First-principles data

Crystal & Symmetry & experiment & Method & Remark & Result \\
\hline
HfB₂O₅ & #1 & - & HSE06 hybrid DFT & - & calculated minimum direct band gap 6.43 eV; calculated band-gap energy (incl. SOC) 6.34 eV \\
Li3UN3 & Pm-3m & - & HSE06 hybrid DFT & - & calculated minimum direct band gap 1.01 eV \\
HgMo₂Te₄ & #164 & - & HSE06 hybrid DFT & - & calculated minimum direct band gap 1.50 eV \\
Au2SbAsTe2 & Cc & - & HSE06 hybrid DFT & - & calculated minimum direct band gap 0.79 eV \\
PdSiTe₂ & #122 & - & HSE06+D3 & - & calculated minimum direct band gap 0.42 eV; calculated band-gap energy (incl. SOC) 0.30 eV; crystal density 6.27 g cm⁻³; ΔE vs. competing phases 312 meV per atom \\
tetragonal zircon BiVO4 & I41/amd & - & r2SCAN+D4 & - & calculated minimum direct band gap 2.83 eV \\
Na9RhSi6O18 & Pc & - & HSE06 hybrid DFT & - & calculated minimum direct band gap 4.00 eV; calculated band-gap energy (incl. SOC) 3.99 eV \\
BeP₂ & #122 & BeP2 (phase not stated): density 2.49 g/cm³ & HSE06 hybrid DFT & - & calculated minimum direct band gap 1.00 eV; crystal density 2.78 g cm⁻³; ΔE vs. competing phases 331 meV per atom \\
CsRbPbSnBi₂ & #19 & - & HSE06 hybrid DFT & - & calculated minimum direct band gap 1.58 eV; calculated band-gap energy (incl. SOC) 1.24 eV \\
Cs₃VO₄ & #62 & - & HSE06 hybrid DFT & - & calculated minimum direct band gap 5.24 eV; crystal density 4.46 g cm⁻³; ΔE vs. competing phases -138 meV per atom \\
Zn₄BiSb₇ & #4 & - & HSE06 hybrid DFT & - & calculated minimum direct band gap 1.29 eV \\
Cs₂RbVTe₄ & #62 & - & HSE06 hybrid DFT & - & calculated minimum direct band gap 1.71 eV; calculated band-gap energy (incl. SOC) 1.64 eV \\
MgHgS2 & P-4m2 & - & HSE06 hybrid DFT & - & calculated minimum direct band gap 2.08 eV; calculated band-gap energy (incl. SOC) 2.07 eV \\
GeOF₂ & #33 & - & HSE06 hybrid DFT & - & calculated minimum direct band gap 6.71 eV; crystal density 3.01 g cm⁻³; ΔE vs. competing phases -1 meV per atom \\
Hg6TeO6F6 & R-3 & - & HSE06 hybrid DFT & - & calculated minimum direct band gap 1.13 eV \\
SrNdGaGeO₆ & #4 & - & HSE06 hybrid DFT & 4f levels left out & calculated minimum direct band gap 4.27 eV \\
(C₂H₆)(CH₄)(HCl)₂(PBrF₂) & #1 & - & HSE06 hybrid DFT & - & calculated minimum direct band gap 6.20 eV \\
Na2Si2O5 & P21 & - & HSE06 hybrid DFT & - & calculated minimum direct band gap 6.42 eV \\
PbSn₃O₈ & #3 & - & HSE06 hybrid DFT & - & calculated minimum direct band gap 2.25 eV \\
K3Li2AlGe2S8 & P1 & - & HSE06 hybrid DFT & - & calculated minimum direct band gap 4.20 eV \\
MgZnO₂ & #187 & MgZnO2 (alloy, P63mc): band gap 4.5 eV (film) & r2SCAN meta-GGA & - & calculated minimum direct band gap 2.57 eV \\
ZrSn₂O₆ & #162 & - & HSE06 hybrid DFT & - & calculated minimum direct band gap 5.02 eV \\
BaS8 & C2 & - & HSE06 hybrid DFT & - & calculated minimum direct band gap 2.74 eV; calculated band-gap energy (incl. SOC) 2.43 eV \\
Nb3Sb2Te5 & I-43m & - & r2SCAN meta-GGA & - & calculated minimum direct band gap 1.24 eV \\
HfZrRh₂Sb₂ & #115 & - & r2SCAN meta-GGA & - & calculated minimum direct band gap 1.26 eV \\
K₅Au(CN)₄ & #160 & - & HSE06 hybrid DFT & - & calculated minimum direct band gap 3.14 eV \\
BF3 & R-3c & BF3 (phase not stated): density 1.87 g/cm³ (143 K, solid, relative density) & HSE06+D3 & - & calculated minimum direct band gap 10.66 eV; crystal density 1.93 g cm⁻³; ΔE vs. competing phases 9 meV per atom \\
BaNd₂PdO₅ & #127 & - & r2SCAN meta-GGA & 4f levels left out & calculated minimum direct band gap 2.74 eV \\
CaCl2-type CaBr₂ & #58 & - & HSE06 hybrid DFT & - & calculated minimum direct band gap 5.93 eV; calculated band-gap energy (incl. SOC) 5.77 eV \\
Zn₄InPTe₄ & #160 & - & HSE06+D3 & - & calculated minimum direct band gap 1.46 eV; crystal density 5.65 g cm⁻³; ΔE vs. competing phases 10 meV per atom \\
AlTiNbO₆ & #102 & - & r2SCAN meta-GGA & - & calculated minimum direct band gap 2.34 eV \\
NbNOF₆ & #2 & - & r2SCANh & - & calculated minimum direct band gap 4.63 eV; crystal density 3.14 g cm⁻³; ΔE vs. competing phases -76 meV per atom \\